Calculated properties

Crystal  Symmetry  Case  Theory  Remark  Result  experimental value
L12-ordered CuAu3  -  -  MACE-MPA-0 (machine-learned potential)  without LO-TO splitting  highest phonon wavenumber at q = 0 (without LO–TO splitting) 147 cm^-1  -
orthorhombic SnCdPAs  No. 24  -  DFT-r2SCAN  -  harmonic average of the effective mass of holes over crystal directions 0.080 m_e  -
tetragonal mercury indium selenide (HgIn2Se4)  No. 111  -  DFT-HSE06  -  theoretical band gap 1.5 eV  HgIn2Se4 (I-4): band gap 1.58 eV (experimental column of Table 2)
tetragonal lithium aluminum disulfide (LiAlS2)  No. 122  -  DFT-PBEsol  -  harmonic average of the effective mass of holes over crystal directions 0.702 m_e; arithmetic mean of the Voigt and Reuss shear moduli 21.30 GPa; Young's modulus (Voigt–Reuss–Hill average) 55.62 GPa; stiffness matrix element C11 67.73 GPa; stiffness matrix element C12 30.97 GPa  -
SrLaPS  R3m  -  SevenNet-0 (machine-learned potential)  -  formation energy from the elements -1.8 eV atom⁻¹  -
cubic ZnPbRb2F6  No. 225  -  mTASK  -  theoretical lowest direct bandgap 6.996 eV  -
Cd4Te3Se  Amm2  -  BEEF-vdW  -  volume per atom 37 Å³ per atom  -
cubic Ru3Pt  No. 221  -  TPSS  -  formation energy from the elements 0.1 eV atom⁻¹  -
cubic CuIrSc2  No. 225  -  HSEsol  -  theoretical band gap 0.0 eV  -
LaTi2Ni  P4/mmm  -  DFT-HSE06  -  formation energy from the elements 0.2 eV atom⁻¹  -
monoclinic ScYO4  No. 8  -  DFT-r2SCAN  without LO-TO splitting  highest phonon wavenumber at q = 0 (without LO–TO splitting) 921 cm^-1  -
rhombohedral Al3Ga2In2As7  No. 160  -  PET-MAD-S 1.6 (machine-learned potential)  without LO-TO splitting  highest phonon wavenumber at q = 0 (without LO–TO splitting) 378 cm^-1  -
triclinic As2TeSeCl2  No. 2  -  optB88-vdW  -  bulk modulus B 26 GPa  -
Zr2TaNbO8F2  P2  +1.5% biaxial strain in the (001) plane  PET-OMAD-S (machine-learned potential)  without LO-TO splitting  highest phonon wavenumber at q = 0 (without LO–TO splitting) 881 cm^-1  -
cubic InSrBa  No. 216  -  AM05  -  density of states within about 0.2 eV of the Fermi energy 1.314 states/eV per atom; mean Fermi speed 2.218 10⁵ m/s  -
hexagonal Al2PtHf6  No. 189  pressurized to 8 GPa  HSEsol  -  density of states within about 0.2 eV of the Fermi energy 0.556 states/eV per atom  -
Mg2Y3Sn  P-3m1  -  DFT-HSE06  -  volume per atom 27 Å³ per atom  -
TiRuCN  I-4m2  -  BLYP  doubtful: it includes the strain energy of another functional's geometry  formation energy from the elements -0.2 eV atom⁻¹  -
rhombohedral ordered Cd0.75Zn0.25Te  No. 160  -  r2SCAN+D4  -  conduction-band effective mass 0.10 m_e  -
hexagonal ZnCuNb  No. 187  -  DFT-PBEsol  -  bulk modulus B 162 GPa  -
tetragonal GaNi2Co  No. 123  -3% [001] uniaxial strain  DFT-r2SCAN  -  lowest optical phonon frequency at Γ (imaginary shown as negative) 178.0 cm^-1  -
InAlB2Sb4  Pmm2  -  BLYP  doubtful: it includes the strain energy of another functional's geometry  formation energy from the elements 0.3 eV atom⁻¹  -
tetragonal Sc2Y2CAs2  No. 139  -  DFT-r2SCAN  -  ρ 5.052 g/cm³; average nearest-neighbor distance 2.492 angstrom; cell parameter a 4.347 angstrom; unit-cell edge length c 14.95 angstrom; As-site bond length averaged over the 9 nearest neighbours 3.028 angstrom  -
VPtGa  F-43m  -  DFT-PBEsol  -  formation energy from the elements -0.4 eV atom⁻¹  -
tetragonal Al2CaTe4  No. 125  -  DFT-HSE06  -  theoretical band gap 2.0 eV  -
monoclinic bromine (Br)  No. 14  -  rVV10  -  average distance from the Br site to the atoms in its nearest-neighbour shell 2.450 angstrom  -
monoclinic InYSe3  No. 11  -  PET-OMAD-S (machine-learned potential)  -  lowest optical phonon frequency at Γ (imaginary shown as negative) 13.69 cm^-1  -
Hf2WSn3  R-3m  -  DFT-PBEsol  without LO-TO splitting  highest phonon wavenumber at q = 0 (without LO–TO splitting) 301 cm^-1  -
trigonal H2As2ZrO6  No. 164  -  DFT (LDA)  -  theoretical band gap 4.2 eV  -
monoclinic Mg5CaSe6  No. 12  pressurized to 4 GPa  vdW-DF-C09  -  volume per atom 20 Å³ per atom  -
tetragonal AlCu2AgS4  No. 121  -  DFT-HSE06  doubtful: it includes the strain energy of another functional's geometry  formation energy from the elements -0.4 eV atom⁻¹  -
Pb2Ge3S2Se3  R3m  at 0.5 GPa  PET-OMat-S (machine-learned potential)  -  volume per atom 25 Å³ per atom  -